Task: estimate the PET-OMat-S (machine-learned potential) result for Ga6InAs5Sb2 [Imm2] (remark: without LO-TO splitting).
Answer: top zone-centre optical mode 249 cm⁻¹

Task: estimate the DFT (PBEsol) result for WAgPtNi [I-4m2] (on the lattice of WRhPtNi).
Answer: mean ρ0 × λ over crystal directions 11.30 10⁻¹⁶ Ω m², (ρλ)_ab 9.021 10⁻¹⁶ Ω m² and ρ0λ along c 22.84 10⁻¹⁶ Ω m²

Task: estimate the hybrid DFT (HSE06) result for RuCo3Sr8 [Pm-3m] (remark: doubtful).
Answer: atomic volume 38.1 Å^3/atom

Task: estimate the HISS result for Li2PbGeCl6 [R3].
Answer: bulk modulus B 13 GPa

Task: estimate the DD-RSH-CAM+SOC result for PbCaRb2O4 [P2/m].
Answer: calculated bandgap 3.60 eV

Task: estimate the PET-MAD-S 1.6 (machine-learned potential) result for NbScSrBaO6 [Cm] (-0.5% (001) biaxial strain).
Answer: strain energy Es 0.632 meV atom⁻¹ and direction-averaged in-plane stress σip (positive for tension) -1.477 GPa

Task: estimate the HISS result for ScTlF6 [R-3] (under an applied pressure of 15 GPa) (remark: without LO-TO splitting).
Answer: top zone-centre optical mode 640 cm⁻¹

Task: estimate the B3PW91 result for AlCd2CuS4 [I-4].
Answer: calculated minimum direct band gap 2.487 eV

Task: estimate the hybrid DFT (HSE06) result for W2B [I4/mcm].
Answer: atomic volume 12.2 Å^3/atom
In the lab, it shows a volume of 12.26 Å³/atom (diffraction).

Task: estimate the DFT (PBEsol) result for PbSn2Ca3Te6 [C2/m].
Answer: bulk modulus B 44 GPa

Task: estimate the DFT (PBEsol) result for WMoGa2O8F2 [P-4m2] (uniaxial strain ∥ [100]: -0.8%).
Answer: atomic volume 13.1 Å^3/atom

Q: What does DFT (r2SCAN) give for Pb6Se2S3 [C2]?
A: The calculated bandgap is 0.00 eV.